Computed values

compound & space group & method & result & lab value \\
\hline
KZr5O2N4 & R-3m & DFT (r2SCAN) & calculated band gap 0.0 eV & - \\
Mg5ScNb5SiO21 & P1 & r²SCANh & net magnetic moment μ 0.0 μB per atom & - \\
iron indium oxide FeIn31O48 & R-3 & hybrid DFT (HSE06) & calculated band gap 2.5 eV & - \\
hexagonal Cu3As & P63cm & DFT (r2SCAN) & average volume per atom 13 Å^3/atom & Cu3As (P-3c1): volume = 13.48 Å³/atom (diffraction) \\